Computed values

Task: estimate the PBEsol result for a neutral aluminum vacancy in Ca2AlGeAs (No. 2) (30-atom supercell, referenced to the pure elements).
Answer: E_form 1.68 eV

Q: What does PBEsol give for a neutral iridium vacancy (14-fold site) in Ir3RhIn4 (No. 139) (32-atom supercell, referenced to the pure elements)?
A: The E_form is -0.26 eV.

Task: estimate the r²SCAN result for Mg2AgInS4 (No. 8).
Answer: formation enthalpy -1.11 eV per atom

Task: estimate the PET-OMAD-S (machine-learned potential) result for the neutral platinum self-interstitial in Y2Pt6P (No. 12) (36-atom supercell, referenced to the pure elements).
Answer: E_form 2.43 eV

Q: What does r²SCAN+D3(BJ)-ATM give for a neutral Al-on-S antisite (2-fold site) in Al2S3 (I41md) (40-atom cell)?
A: The calculated widest DOS gap near the Fermi level E_F is 1.377 eV and the calculated gap between the highest occupied and lowest unoccupied levels is 1.377 eV.
Experimentally, undoped Al2S3 (α, P61) has a band gap of 4.1 eV (300 K).

Q: What does r²SCAN+SOC give for a neutral gold-on-lanthanum antisite in La2Au3Zn4Ga (No. 115) (30-atom supercell, referenced to the pure elements) (remark: doubtful: it includes the strain energy of another functional's geometry)?
A: The E_form is 3.31 eV.

Q: What does HSE06 give for BaCu2GeSe4 (P3121)?
A: The calculated widest DOS gap near the Fermi level E_F is 1.629 eV and the calculated gap between the highest occupied and lowest unoccupied levels is 1.629 eV.
Experimentally, BaCu2GeSe4 (P3121) has a band gap of 1.88 eV (powder).

Task: estimate the PBEsol result for the neutral tin self-interstitial in Cs2SnHgBr6 (No. 225) (40-atom supercell, referenced to the pure elements) (remark: doubtful).
Answer: E_form 1.56 eV

Q: What does HSE06 give for a germanium-on-aluminum substitution (next to 4 P) in Al6P5As (No. 21) (doped with 4.17% germanium)?
A: The calculated widest DOS gap near the Fermi level E_F is 2.073 eV and the calculated gap between the highest occupied and lowest unoccupied levels is 0.000 eV.

Task: estimate the r²SCAN result for Ga4Al3Sb7 (No. 1).
Answer: length of lattice vector a 6.153 Å, lattice constant b 7.536 Å and length of lattice vector c 9.728 Å

Q: What does BEEF-vdW give for LaPtGe2 (No. 63) (remark: doubtful: it includes the strain energy of another functional's geometry)?
A: The formation enthalpy is -0.87 eV per atom.

Task: estimate the HSE06 result for Ba2As(110) surface (No. 225) (10.9 Å thick).
Answer: density of states N(E) averaged over approximately E_F ± 0.2 eV 0.566 states/eV per atom

Q: What does HISS give for an arsenic-on-selenium substitution (next to 1 Rh and 2 Sb) in a sheet of RhSbSe4 (on 1 of 24 sublattice sites)?
A: The ionisation energy is 6.39 eV.

Q: What does LDA give for the (110) surface of TiNi2Ga (P4/mmm) (4.3 Å film) (remark: doubtful: it includes the strain energy of another functional's geometry)?
A: The surface energy σ is 1.78 J/m².

Q: What does PBEsol give for NaSe (P63/mmc)?
A: The formation enthalpy is -0.80 eV per atom.
When it is measured, the formation enthalpy is -193.9 kJ/mol, or -1.005 eV/atom (reaction calorimetry in liquid ammonia).

Q: What does r²SCAN give for a neutral P vacancy (site 2 of 4) in Ga3Al3P4As2 (Cm) (36-atom cell) (remark: doubtful)?
A: The total spin magnetic moment of the cell is 0.185 μB and the largest atomic spin magnetic moment is 0.017 μB.

Task: estimate the PET-OMat-S (machine-learned potential) result for the (101) surface of YbPb (P4/mmm) (8.3 Å film).
Answer: surface energy σ 0.57 J/m²

Task: estimate the r²SCAN+SOC result for a neutral aluminum vacancy (next to 4 Cu) in Pt3Cu2Al10 (No. 139) (30-atom supercell, referenced to the pure elements) (remark: doubtful: it includes the strain energy of another functional's geometry).
Answer: E_form 2.36 eV

Q: What does PET-OMAD-S (machine-learned potential) give for a strontium-on-barium substitution (site 1 of 2) in NaBa3Ru2O9 (No. 164) (on 1 of 6 sublattice sites)?
A: The energy of substitution is 0.08 eV.

Q: What does PBEsol give for an oxygen-on-carbon substitution in La3Rh2C2N3 (No. 139) (on 1 of 10 sublattice sites)?
A: The density of states N(E) averaged over approximately E_F ± 0.4 eV is 0.282 states/eV per atom.

Task: estimate the r²SCAN result for Pb2CdS2Se (I4/mmm).
Answer: formation enthalpy -0.67 eV per atom

Task: estimate the PET-OMat-S (machine-learned potential) result for V2AlN (No. 194).
Answer: formation enthalpy -0.81 eV per atom

Task: estimate the PBEsol result for a neutral nitrogen-on-carbon antisite in Ti3CrCN3 (No. 160) (32 atoms/cell).
Answer: density of states N(E) averaged over approximately E_F ± 0.4 eV 0.397 states/eV per atom, spin polarization around the Fermi energy 4.19 %, total spin magnetic moment of the cell 8.446 μB and largest atomic spin magnetic moment 1.996 μB

Task: estimate the r²SCAN+rVV10 result for HfPtGe(001) surface (No. 62) (19.1 Å thick).
Answer: work function 4.30 eV

Q: What does HSE06 give for a neutral zinc-on-mercury antisite in Hg2Zn3S4Se (No. 119) (30 atoms/cell)?
A: The calculated widest DOS gap near the Fermi level E_F is 1.752 eV and the calculated gap between the highest occupied and lowest unoccupied levels is 1.752 eV.

Q: What does HSE06 give for SrZnO2 (No. 152)?
A: The C44 is 35.47 GPa, the Poisson's ratio (Voigt–Reuss–Hill average) is 0.346, the polycrystalline longitudinal sound velocity is 5.384 km s⁻¹, the shear sound speed (polycrystalline) is 2.610 km s⁻¹ and the elastic-constant Debye temperature T_D is 352.2 K.

Task: estimate the HSE06 result for a copper-on-mercury substitution (site 1 of 3) in Ag4Hg3Sn2Se9 (No. 1) (on 1 of 6 sublattice sites) (remark: doubtful: it includes the strain energy of another functional's geometry).
Answer: energy of substitution 0.52 eV

Task: estimate the r²SCAN+D3(BJ)-ATM result for a neutral platinum vacancy in SnPtSe4 (No. 164) (48-atom supercell, referenced to the pure elements) (remark: doubtful: it includes the strain energy of another functional's geometry).
Answer: E_form 3.45 eV

Q: What does HSE06 give for MnAl2(010) surface (No. 70) (5.9 Å thick)?
A: The magnetic moment per atom is 1.01 μB per atom.

Q: What does rVV10 give for a sheet of BiInSb2Se6 (Cm) (2 layers)?
A: The m_e* is 0.15 m_e.

Q: What does HSE06 give for TiBi4 (No. 15)?
A: The density of states N(E) averaged over approximately E_F ± 0.2 eV is 0.494 states/eV per atom.

Q: What does r²SCAN give for La3InO (R-3m)?
A: The length of lattice vector a is 7.191 Å and the length of lattice vector c is 8.809 Å.